Simulation summary

At the DFT-PBEsol level, Fe5 Mn1 Pd2 (Pmmm) (-1% isotropic strain within the (001) plane) shows an average volume per atom of 12.5 Å^3/atom.

According to DFT-HSE06, Sr2Ca2Sb2S (I4/mmm) has an average volume per atom of 33.0 Å^3/atom.

At the r2SCAN+D3(BJ) level, C18H4Br4N4S4 (P-1) shows an average volume per atom of 14.4 Å^3/atom.

At the DFT-r2SCAN level, Pb5Si4C3 (Pm) (at 2 GPa) shows an average volume per atom of 22.3 Å^3/atom.

In experiments on PuSb (Fm-3m), the volume is 30.39 Å³/atom (diffraction). According to DFT-HSE06, PuSb (Fm-3m) has an average volume per atom of 31.8 Å^3/atom.

At the DFT-PBEsol level, Fe1 Hf2 Ir3 (Cmmm) shows an average volume per atom of 15.4 Å^3/atom.

At the DFT-r2SCAN level, Zr4IrZn3 (Pmmm) (remark: doubtful: it relaxed to a cell whose proportions differ from the given one's by over 8%) shows an average volume per atom of 18.2 Å^3/atom.

According to r2SCAN+D3(BJ), N (Pa-3) (remark: doubtful: two programs disagree under rev-vdW-DF2) has an average volume per atom of 19.7 Å^3/atom.

In experiments on C20H8Cl2Mn2O8S2 (P-1), the volume is 13.38 Å³/atom (133 K, diffraction). At the r2SCAN+rVV10 level, C20H8Cl2Mn2O8S2 (P-1) shows an average volume per atom of 12.8 Å^3/atom.

At the DFT-PBEsol level, Ba1 La1 Mg1 O6 Ta1 (F-43m) shows an average volume per atom of 12.8 Å^3/atom.

According to DFT-r2SCAN, Al1 Hg2 Li1 Se4 (I-4) has an average volume per atom of 26.2 Å^3/atom.

At the DFT-PBEsol level, Mg1 Se5 Sn4 (R-3m) shows an average volume per atom of 25.3 Å^3/atom.

According to DFT-r2SCAN, Pb2 S2 Se1 Zn1 (Cmc21) (-0.5% isotropic strain within the (001) plane) has an average volume per atom of 28.7 Å^3/atom.

According to HSE06+D3(BJ), Mo1 S2 Se2 Ti1 (P3m1) (uniaxial strain ε = +3% along [11-20]) has an average volume per atom of 18.8 Å^3/atom.

Measurements on Ni3Se4 (C2/m) find a volume of 16.79 Å³/atom (diffraction). According to DFT-r2SCAN, wilkmanite (Ni3Se4) (C2/m) has an average volume per atom of 16.6 Å^3/atom.

At the DFT-PBEsol level, LaFe2Ga (P63/mmc) shows an average volume per atom of 18.4 Å^3/atom.